Sb2Se3, sheet by SCAN => calculated E$_{g}$^dir 1.016 eV
hexagonal HfP in #194, using the TiP cell parameters by TPSS (remark: doubtful: the average over energy may be far from the value at the Fermi level itself, and can even change the other way) => N(E) within ~0.2 eV of E$_{F}$ 0.197 states/eV per atom
cubic LiPdAl$_{2}$ in #225 by GGA-PBE => volume per atom 14 Å3/atom [expt.: volume = 13.81 Å³/atom (diffraction)]
orthorhombic In$_{5}$ScN$_{6}$ in #25, using the In$_{5}$AlN$_{6}$ cell parameters by MACE-MPA-0 (machine-learned potential) => lowest optical phonon frequency at Γ (imaginary shown as negative) 54.35 cm-1
B20 MnSi in #198, uniaxial strain ε = +1.2% along [110] by GGA-PBEsol => volume per atom 11 Å3/atom [expt.: unstrained MnSi (P213): volume = 11.82 Å³/atom (diffraction)]
tetragonal ScSi$_{2}$NbO$_{8}$ in #119, under biaxial strain of +3.6% in the (001) plane by GGA-PBE (remark: doubtful) => average electron effective mass 2.43 m0
orthorhombic VAsCl in #38, uniaxial strain ε = -0.8% along [001] by PBE+D3(BJ) => volume per atom 18 Å3/atom
Mg2ZnO3 in P-3m1, +1.5% biaxial strain in the (0001) plane by GGA-PBEsol => ΔE vs. the undeformed cell 4.506 meV atom⁻¹, avg. in-plane stress (+ = tension) 5.266 GPa
hexagonal VNiSi in #189 by PET-OMat-S (machine-learned potential) (remark: not the ground state) => G$_{VRH}$ 97.52 GPa, E$_{VRH}$ 249.2 GPa, C11 319.6 GPa, C12 124.2 GPa, C13 145.3 GPa, C33 227.3 GPa
trigonal Ag$_{5}$CuSn$_{6}$ in #164 by r²SCAN => ΔH$_{f}$ 0.1 eV/atom
tetragonal BaAl$_{2}$ZrO$_{6}$ in #123 by AM05 => volume per atom 11 Å3/atom
hexagonal RuCrCN in #186, at p = 5 GPa by r²SCAN => lattice parameter along the a axis 2.784 angstrom, lattice parameter c 10.75 angstrom, volumetric mass density 8.243 g cm⁻³, mean distance to the closest neighbouring atom 1.988 angstrom, minimum distance from C to its nearest neighbors 2.050 angstrom, first-shell C bond distance (max.) 2.122 angstrom
beta-Zn$_{2}$V$_{2}$O$_{7}$ in #12, uniaxial strain ε = -1.2% along [100] by LDA => average electron effective mass 1.30 m0
tetragonal Rb$_{3}$NbO$_{8}$ in #121 by LDA (remark: doubtful: it includes the strain energy of another functional's geometry) => ΔH$_{f}$ -1.7 eV/atom
trigonal ordered Ga$_{0.5}$Al$_{0.5}$N in #156 by AM05 => average electron effective mass 0.23 m0
cubic Ba$_{4}$As$_{3}$ in #220, uniaxial strain ε = -1.5% along [001] by GGA-PBEsol => volume per atom 34 Å3/atom
cubic NbC in #225, using the HfC cell parameters by GGA-PBEsol => N(E) within ~0.2 eV of E$_{F}$ 0.411 states/eV per atom, Fermi-surface average of v$_{F}$ 7.445 10⁵ m/s
monoclinic RuIrCo$_{2}$ in #12 by GGA-PBE (remark: doubtful) => net spin moment 0.6 μB per atom
cubic RbPbI$_{3}$ in #221 by revPBE => volume per atom 55 Å3/atom
rhombohedral RuCo$_{4}$Si$_{10}$ in #166 by PET-OMat-S (machine-learned potential) => volume per atom 13 Å3/atom
monoclinic Y$_{2}$GeSiO$_{7}$ in #8 by MACE-MPA-0 (machine-learned potential) => lowest optical phonon frequency at Γ (imaginary shown as negative) 98.34 cm-1
WPt in P4/mmm, -4.5% uniaxial strain along [110] by GGA-PBEsol => N(E) within ~0.2 eV of E$_{F}$ 0.688 states/eV per atom, Fermi-surface average of v$_{F}$ 4.765 10⁵ m/s, ΔE vs. the undeformed cell 20.45 meV atom⁻¹, uniaxial normal stress (compression negative) -8.960 GPa
GeCrTe$_{3}$, nanosheet by LDA => largest local magnetic moment (spin contribution) 2.774 Bohr magnetons
HfTa2Mo2C5 in C2/m, +4.5% shear strain between [100] and [010] by MACE-MPA-0 (machine-learned potential) => ΔE vs. the undeformed cell 16.55 meV atom⁻¹, shear stress component 10.45 GPa